Simulation summary

Crystal	Symmetry	System	Method	Remark	Result	observed
Ba$_2$AlTaO$_6$ (barium aluminum tantalate)	Fm$\bar{3}$m	-	vdW-DF-cx	-	lowest zone-center optical phonon frequency (negative if imaginary) 143.4 cm^-1	-
SnSi$_2$Ge$_3$	Cm	-2% biaxial strain in the (001) plane	LDA	doubtful: the gap is so narrow that the bands may be crossed or inverted	calculated band gap 0.14 eV	-
Ti$_6$As (titanium arsenide)	P$\bar{3}$1m	-	r2SCAN+rVV10	doubtful: it includes the strain energy of another functional's geometry	E$_f$ -0.12 eV/atom	-
Co-Pd compound Co$_4$Pd	Immm	-	PET-OMat-S (machine-learned potential)	-	E$_f$ 0.04 eV/atom	-
GeO$_2$ (germanium dioxide)	Pbca	on the lattice of TiO2	r2SCAN	-	lowest zone-center optical phonon frequency (negative if imaginary) 125.1 cm^-1; one-third of the trace of the high-frequency dielectric tensor 4.394; directionally averaged long-wavelength refractive index 2.096	unstrained GeO2 (P42/mnm): electronic permittivity = 4.4 (along c); unstrained GeO2 (amorphous): refractive index = 1.607 (at 589 nm)
AlB5N6	P3m1	at 10 GPa	PBEsol	without LO-TO splitting	ω$_{max}$(Γ) 1277 cm^-1	-
Cu2InGaS4	I-4	-	r2SCAN	-	V/N 22.5 Å^3/atom	-
CaBiS2Br	C2/m	-	WC	-	CBM effective mass 0.35 m_e	-